First-principles data

Q: What does r2SCAN give for beta-Yb2Si2O7?
A: The lattice constant a is 6.788 Å, the lattice constant b is 8.877 Å, the lattice constant c is 4.752 Å and the β of the conventional cell is 102.1 °.
In experiments on it, a = 6.796, b = 8.873, c = 4.708 Å (298 K, powder X-ray diffraction, on the paper's own axes).